Computed values

| compound | space group | system | functional | calculated bandgap energy [eV] | lab value |
|---|---|---|---|---|---|
| trigonal Y$_2$Pt$_4$PbGa | P$\bar{3}$m1 | - | M06-SX | 0.00 | - |
| cubic NbCo$_2$Al | Fm$\bar{3}$m | constrained to the NbIr$_2$Al lattice | SOGGA | 0.00 | - |
| tetragonal MoPt$_2$Cu | I4/mmm | - | r2SCAN | 0.00 | - |
| cubic MoFe$_4$Au | F$\bar{4}$3m | under biaxial strain of -2% in the (001) plane | PBEsol+DMFT | 0.00 | - |
| trigonal AlRu$_2$MoN$_4$ | P3m1 | constrained to the CrRu$_2$MoN$_4$ lattice | BLYP | 0.00 | - |
| NaCl-type indium monotelluride | - | +2.4% uniaxial strain parallel to [111] | AM05 | 0.00 | unstrained InTe (I4/mcm): band gap = 0.22 eV (polycrystal, optical absorption) |
| triclinic C$_{20}$H$_{28}$O$_4$ | P$\bar{1}$ | - | DD-PBE0 | 5.78 | - |
| Mg4In3Sn | P4/mmm | on the lattice of Mg4In3Ga | AM05 | 0.00 | - |